DFT results

Co1 O6 Ru1 Sc2 (space group R3) was studied in r²SCAN+U, where its magnetic moment per atom equals 0.00 μB per atom.
Os2 Ta5 W2 (space group C2/m) was studied in PBE, where its magnetic moment per atom equals 0.00 μB per atom.
Within r2SCAN, ReB2 (space group P6/mmm) is found to have a mean atomic volume of 8.6 Å³ per atom. Measurements on ReB2 (P63/mmc) find a volume of 9.08 Å³/atom (diffraction).
Within PBE, Cu2 O2 Pb1 (space group C2/c) is found to have a mean atomic volume of 15.8 Å³ per atom. In experiments on Cu2 O2 Pb1 (C2/c), the volume is 15.08 Å³/atom (diffraction).
Within HSE06, Al1 Cu3 S3 (space group P3̄1m) is found to have a mean atomic volume of 15.7 Å³ per atom.
Within r²SCAN+rVV10, Br4 K1 Tl3 (space group Pm3̄m) is found to have a theoretical density of 5.65 g cm⁻³, a formation energy ΔE_cp relative to the most competing phases of 23 meV/atom and a cohesive energy of the solid of 2.93 eV/atom.
B8 Mn1 V1 (space group P2₁2₁2) was studied in PBE, where its magnetic moment per atom equals 0.00 μB per atom.
UB2 (space group P6/mmm) was studied in r2SCAN (remark: the magnetic order is undecided), where its maximum atomic magnetic moment μ_max equals 1.02 μB, its μ_0M_s equals 0.42 T, its magnitude of the spin polarisation of the Fermi-level density of states equals 20 % and its FM stabilisation energy against the most favourable competing order equals 2.4 meV per magnetic atom.
Ca3 Mn2 P4 Zn1 (space group P3m1) was studied in HSE06, where its calculated band gap equals 0.40 eV.
Within HSE06, Ba2 Be1 F6 (space group P3̄m1) is found to have a mean atomic volume of 13.3 Å³ per atom.
Co5 H1 (space group P1̄) (transition: Curie) was studied in PBE force theorem, where its θ_CW (magnetic force theorem) equals 1539 K, its magnon bandwidth W (force theorem) equals 698 meV and its D_sw (magnetic force theorem) equals 711 meV Å².
Within r2SCAN, Li6 Mg1 Pb2 (space group P3m1) is found to have a shear modulus G of 24.8 GPa and a Young's modulus of elasticity of 58 GPa.
Cl6 Os1 Pd1 (space group R3) was studied in r2SCAN, where its magnetic moment per atom equals 0.00 μB per atom.
Within r2SCAN, Ca1 Zn5 (space group P6/mmm) is found to have a mean atomic volume of 17.0 Å³ per atom.
Within r2SCAN, Fe1 Ni1 O5 P1 (space group C2/c) is found to have a magnetic moment per atom of 0.00 μB per atom.
Within r²SCAN+U (U by linear response), Ag1 F3 Mn1 (space group I4/mcm) (element: Mn) is found to have an E_g (r2SCAN with its own linear-response U, no V) of 2.36 eV.